Simulation summary

1. CdZnTe2 (space group P-4m2, #115): MACE-MPA-0 (machine-learned potential) formation energy from the elements -0.5 eV per atom
2. TiSi2O6 (space group C2, #5): rev-vdW-DF2 (remark: doubtful: it includes the strain energy of another functional's geometry) formation energy from the elements -3.0 eV per atom
3. MgZn3O4 (space group Cm, #8), +2.4% biaxial strain in the (100) plane: DFT-PBEsol calculated minimum vertical band gap 1.263 eV; vs measured: MgZn3O4 (alloy, P63mc): band gap 3.83 eV (film, optical absorption)
4. MgZn3Se4 (space group P3m1, #156), +4.5% biaxial strain in the (0001) plane, other dimensions held: DFT-PBE average nearest-neighbour interatomic distance 2.541 angstrom, min. Se–1NN distance 2.515 angstrom, d_max from Se to its first coordination shell 2.647 angstrom
5. Ta2O4Se (space group C2/m, #12), at 6 GPa: DFT-PBEsol volume per atom 20 Å³/atom
6. Fe3PtPd (space group P4mm, #99): DFT-PBEsol density ρ 12.09 g/cm^3, average nearest-neighbour interatomic distance 2.580 angstrom, unit-cell edge length a 2.696 angstrom, unit cell dimension c 17.73 angstrom, mean distance between the palladium site and the 12 closest atoms 2.662 angstrom
7. CdPb2SeTe2 (space group P3m1, #156): DFT-PBEsol volume per atom 39 Å³/atom
8. Cd2Be2ZnTe5 (space group R3m, #160): SevenNet-0 (machine-learned potential) volume per atom 29 Å³/atom
9. CuGaO2 (space group Pna21, #33): DFT-PBE density ρ 5.567 g/cm^3, average nearest-neighbour interatomic distance 1.897 angstrom, unit-cell edge length a 5.455 angstrom, unit cell dimension b 6.587 angstrom, unit cell dimension c 5.488 angstrom, mean distance between the copper site and the 4 closest atoms 2.200 angstrom; vs measured: a = 5.46, b = 6.61, c = 5.274 Å (293 K, synchrotron powder X-ray diffraction, on the paper's own axes); CuGaO2 (R-3m): density 6.034 g/cm³ (X-ray)
10. Ba2LuMn3O7 (space group Pmmm): PBE+U calculated E_CBM − E_VBM over the mesh k-points only (may exceed the true E_g, taken as 0 if below 0.1 eV) 0.00 eV
11. BaSnO3 (space group Pm-3m, #221), on the lattice of SrSnO3: rSCAN (remark: without LO-TO splitting) highest phonon wavenumber at q = 0 (without LO–TO splitting) 704 cm-1; vs measured: BaSnO3 (cubic perovskite, Pm-3m): highest zone-centre phonon 723 cm⁻¹ (single crystal, LO3 mode, flux-grown, far-IR spectroscopy)
12. cubic BAs, +1.12% shear strain between [001] and [110]: PET-OMat-S (machine-learned potential) (remark: without LO-TO splitting) highest phonon wavenumber at q = 0 (without LO–TO splitting) 690 cm-1; vs measured: unstrained BAs (zinc blende, F-43m): highest zone-centre phonon 697.7 cm⁻¹ (single crystal, Raman spectroscopy)
13. SrRuO3 (space group Imma, #74), at 5 GPa: DFT (LDA) net spin moment 0.3 μ_B/atom; vs measured: SrRuO3 (orthorhombic perovskite, Pnma) at ambient pressure: saturation moment per atom 0.28 μB
14. PtCu (space group I41/amd, #141), on the lattice of NiCu: DFT-PBE DOS within ~0.2 eV of E_F 0.647 states/eV per atom, mean Fermi velocity ⟨v_F⟩ 3.451 10⁵ m/s, polarization-averaged intraband plasma energy 5.109 eV, basal-plane Drude plasma energy ħω_p 4.969 eV, bare c-axis plasma frequency ω_p,c 5.379 eV, direction-averaged ρλ 10.34 10⁻¹⁶ Ω m²
15. HfSnSe4 (space group Cmmm, #65): MACE-MPA-0 (machine-learned potential) formation energy from the elements -0.7 eV per atom
16. LiNbO3 (space group Cmcm, #63): SevenNet-l3i5 (machine-learned potential) total energy with respect to the R3c structure 106.8 meV atom⁻¹
17. HfO2 (space group P42/nmc, #137), -2% biaxial strain in the (001) plane: PET-OMAD-S (machine-learned potential) volume per atom 11 Å³/atom; vs measured: unstrained HfO2 (P21/c): volume 11.53 Å³/atom (diffraction)
18. HfRuNbN3 (space group Imm2), at 16 GPa: DFT-PBEsol DOS within ~0.2 eV of E_F 0.309 states/eV per atom
19. LaRu2Ge2 (space group I4/mmm), -1% biaxial strain in the (110) plane: MACE-MPA-0 (machine-learned potential) E_strain 2.988 meV atom⁻¹, mean in-plane stress σ_∥ (positive = tensile) -2.524 GPa
20. Pb2Si2CGe3 (space group Cmm2): DFT (LDA) density ρ 6.639 g/cm^3, average nearest-neighbour interatomic distance 2.251 angstrom, unit-cell edge length a 7.950 angstrom, unit cell dimension b 15.72 angstrom, unit cell dimension c 5.606 angstrom
21. ilmenite-type MgMnO3: PET-OMat-S (machine-learned potential) volume per atom 10 Å³/atom
22. Rb4SrSe2F2 (space group P4/mmm, #123): PBE+D3(BJ) volume per atom 41 Å³/atom
23. GaAlN2 (space group R-3m, #166), at 3 GPa: GW (G₀W₀@PBE) calculated minimum vertical band gap 4.317 eV
24. wurtzite InN, +1.2% shear strain between [0001] and [1-100]: DFT-PBEsol average nearest-neighbour interatomic distance 2.156 angstrom, min. In–1NN distance 2.156 angstrom, d_max from In to its first coordination shell 2.166 angstrom